Simulation summary

rock-salt PbSe(001), thickness t = 6.2 Å
functional: PBEsol
ionization potential: 4.38 eV

CdI2-type PtSe2, 2D sheet, 1-layer-thick film
functional: PBE
ionization potential: 5.64 eV

PbTe (Fm-3m), (110) surface, 9.0 Å film
functional: PBE
ionization potential: 4.62 eV
experimental value: PbTe (Fm-3m): ionisation energy 4.9 eV (photoemission threshold)

matlockite (PbFCl), (100) surface plane, thickness t = 6.1 Å
functional: PBEsol
ionization potential: 6.23 eV

rock-salt ScN (Fm-3m), (001) surface, 9.0 Å film
functional: rev-vdW-DF2
ionization potential: 3.84 eV

SnTiZr2N4Cl4 (Fmm2), 2D sheet, 1-layer-thick film
functional: r²SCAN+D3(BJ)
ionization potential: 6.84 eV

GaS (R-3m), 2D sheet, 2-layer slab
functional: PBE+D3
ionization potential: 5.70 eV
experimental value: GaS (P63/mmc): ionisation energy 6.5 eV

KCl(001), thickness t = 15.6 Å
functional: LDA
ionization potential: 6.43 eV
experimental value: KCl (Fm-3m): ionisation energy 8.6 eV (slow-electron absorption)

MgO, thin film exposing the (110) face, t ≈ 14 Å, outermost Mg atoms replaced with Zn
functional: PBE
ionization potential: 5.66 eV

RbGeCl3(100) (P21/m), thickness t = 21.9 Å
functional: SCAN
ionization potential: 6.07 eV

AlLiPI(11-20) (R3m), thickness t = 6.3 Å
functional: WC
remark: doubtful: the cells may differ in a second way, such as a distortion that only some of them made, so their differences needn't come from the stated change
ionization potential: 4.86 eV

GaInS2 (R3m), 2D sheet, 2-layer slab
functional: r²SCAN+D3(BJ)
remark: doubtful
ionization potential: 5.91 eV